Crystal & Symmetry & Case & experiment & Theory & Volume [Å³/atom] \\
\hline
HfSnS4 & P-4m2 & - & - & PBEsol & 21 \\
AgCu11Al4 & P-4m2 & at 6 GPa & - & EAM (force field) & 13 \\
monteponite (CdO) & - & - & volume = 12.94 Å³/atom (diffraction) & SevenNet-l3i5 (machine-learned potential) & 14 \\
V2Mn2Co11Ge5 & R-3m & - & - & PBE & 12 \\
MgSn2Cd2S5 & Imm2 & biaxial ε∥ = +0.8%, (010) plane & - & PBEsol & 21 \\
Cd2PI & R3m & uniaxial strain ∥ [1-100]: +3% & - & PET-OMat-S (machine-learned potential) & 34 \\
gamma-GaSe & R3m & biaxial ε∥ = +1%, (0001) plane & unstrained GaSe (P63/mmc): volume = 24.24 Å³/atom (diffraction) & r2SCAN+D3(BJ) & 25 \\
Lu2RhCoC2 & Pmmm & - & - & PET-OMat-S (machine-learned potential) & 15 \\
TiO2 & P-3m1 & - & TiO2 (P42/mnm): volume = 10.39 Å³/atom (diffraction) & PBE+D3(BJ) & 12 \\
epsilon-InSe & P-6m2 & - & - & LDA & 28 \\
ordered Si1.5Ge1.5N4 & Pm & - & - & r2SCAN & 11 \\
CsGaO2 & P4/mmm & - & - & rev-vdW-DF2 & 18 \\
Co2NiSi6 & P-3m1 & - & - & GFN1-xTB (tight binding) & 14 \\
PtGe & P63mc & - & PtGe (Pnma): volume = 16.08 Å³/atom (diffraction) & PBE & 18 \\
ordered SnZr0.5Ti0.5O3 & P4/mmm & - & - & WC & 13 \\
ordered CuIn0.5Ga0.5O2 & P-3m1 & uniaxial strain ∥ [0001]: +0.5% & - & PBEsol & 12 \\
zircon-type LuPO4 & - & under 10 GPa & LuPO4 (I41/amd) at ambient pressure: volume = 11.40 Å³/atom (diffraction) & PBE+D3 & 11 \\
TaNbO5 & P21/m & uniaxial strain ∥ [010]: +2.4% & - & PBE & 14 \\
ordered Ta0.5Nb0.5Co2 & F-43m & uniaxial strain ∥ [001]: +2% & - & PET-OMat-S (machine-learned potential) & 13 \\
Sc4YN5 & I4/mmm & - & - & PET-OMAD-S (machine-learned potential) & 12 \\
Si2GeSn & P3m1 & at 4 GPa & - & GFN1-xTB (tight binding) & 24 \\
SnS2 & Fd-3m & +2.25% biaxial strain in the (001) plane & - & PET-OMat-S (machine-learned potential) & 25 \\
CaYb & Pmmn & uniaxial strain ∥ [100]: -1.5% & - & PBEsol & 39 \\
CuZr & Cm & biaxial ε∥ = +3%, (010) plane & - & PET-OMAD-S (machine-learned potential) & 17 \\